Calculated properties

At the LDA level, ZnSiN$_{2}$ (space group I-42d, #122) shows a volume of 9.9 Å³/atom.
At the r2SCAN level, the strontium calcium mercury phosphide SrCaHgP$_{2}$ (space group Cmc2$_{1}$, #36) shows a hole mass (harmonic mean over directions) of 0.251 m_e.
According to r2SCAN, ZnTe (space group I4/m) has a lowest optical phonon at the zone centre (negative if imaginary) of 33.61 cm⁻¹, a mean electronic relative permittivity of 6.557 and a long-wavelength refractive index (mean over directions) of 2.561. Experiment gives ZnTe (cubic, F-43m) a refractive index of 2.684 (at 10000 nm). Experiment gives ZnTe (zincblende, F-43m) an electronic permittivity of 7.3.
According to SevenNet-l3i5 (machine-learned potential), Sr3La2O5Te (space group P4/mmm) (remark: doubtful: it relaxed to a cell whose proportions differ from the given one's by over 8%) has a lowest optical phonon at the zone centre (negative if imaginary) of -194.4 cm⁻¹.
At the r2SCAN level, the lanthanum indium sulfide LaInS$_{2}$ (space group R-3m, #166) shows a volume of 34.1 Å³/atom.
At the r2SCAN level, CdMgZnSSe$_{2}$ (space group Cc, #9) (remark: without LO-TO splitting) shows a highest zone-center phonon frequency of 340 cm-1.
At the GFN1-xTB (tight binding) level, 1T-PtS$_{2}$ (biaxial ε$_{∥}$ = -1.5%, (10-10) plane) shows a volume of 16.6 Å³/atom. When unstrained PtS2 (P-3m1) is measured, the volume is 18.26 Å³/atom (diffraction).
At the r2SCAN level, Ga$_{5}$NPAs$_{3}$ (space group Cm, #8) shows a mean distance from Ga to its nearest neighbour of 2.158 Å.
At the PBEsol level, Ca3Ga2Sb4 (space group C2/c) shows a formation energy of -0.63 eV/atom.
At the SCAN level, the strontium zinc phosphide SrZn$_{2}$P$_{2}$ (space group I4/mmm, #139) shows a formation energy of -0.71 eV/atom.
At the r2SCAN level, CrSi2-type TaGe$_{2}$ (at 15 GPa) (remark: without LO-TO splitting) shows a highest zone-center phonon frequency of 281 cm-1.
According to HSE06, the Y-Rh-Au-In compound YRhAuIn (space group Pmmm, #47) has a lowest optical phonon at the zone centre (negative if imaginary) of 43.69 cm⁻¹.
According to mBEEF, the Ru-Pt-Ni compound Ru$_{3}$Pt$_{2}$Ni (space group P4/mmm, #123) has a volume of 13.2 Å³/atom.
At the PBEsol level, the vanadium tantalum niobium carbide VTa$_{3}$Nb$_{2}$C$_{6}$ (space group P3m1, #156) shows a bulk modulus of 330 GPa.
According to PET-OMat-S (machine-learned potential), the scandium indium nitride ScInN$_{2}$ (space group C2/m, #12) (+2.4% uniaxial strain parallel to [001]) has a volume of 12.4 Å³/atom.
At the PBEsol level, the scandium indium oxide Sc$_{2}$In$_{2}$O (space group R-3m, #166) shows a phonon-limited resistivity at 300 K of 17.1 μΩ cm.
At the PBEsol level, Ag$_{2}$ZnSiSe$_{4}$ (space group Pc, #7) shows a shear modulus (Hill average) of 18.49 GPa, a Young's modulus (Hill average) of 50.30 GPa, a highest zone-centre vibration of the computed cell of 404.2 cm⁻¹, a Poisson's ratio (Hill average) of 0.360, a longitudinal speed of sound in a polycrystal of 3.916 km/s and a transverse speed of sound in a polycrystal of 1.830 km/s.
At the PET-OMAD-S (machine-learned potential) level, Pb$_{3}$GeO$_{8}$ (space group P-4m2, #115) shows a lowest optical phonon at the zone centre (negative if imaginary) of -132.8 cm⁻¹.
At the LDA level, the Hf-Ru-Pd-Ga compound HfRuPdGa (space group I-4m2, #119) shows a volume of 15.0 Å³/atom.
At the MACE-MPA-0 (machine-learned potential) level, the titanium indium nitride Ti$_{2}$In$_{2}$N (space group R-3m, #166) shows a formation energy of -0.85 eV/atom.
At the HSE06 level, KRb2BiF6 (space group R3, no. 146) shows a calculated band gap of 6.20 eV.
According to LDA, the titanium niobium carbide TiNbC$_{2}$ (space group P-6m2, #187) has a density of states within about 0.2 eV of the Fermi level of 0.289 states/eV per atom, a mean Fermi velocity of 5.877 10⁵ m/s, a shear modulus (Hill average) of 80.88 GPa, a Young's modulus (Hill average) of 218.3 GPa and a Poisson's ratio (Hill average) of 0.349.
According to SG4, the Hf-Ru-Rh-In compound HfRuRhIn (space group F-43m, #216) (remark: without LO-TO splitting) has a highest zone-center phonon frequency of 201 cm-1.
According to HSE06, the magnesium cadmium mercury selenide MgCdHg$_{2}$Se$_{4}$ (space group I-42m, #121) (-0.8% uniaxial strain parallel to [100]) has a calculated band gap of 1.07 eV.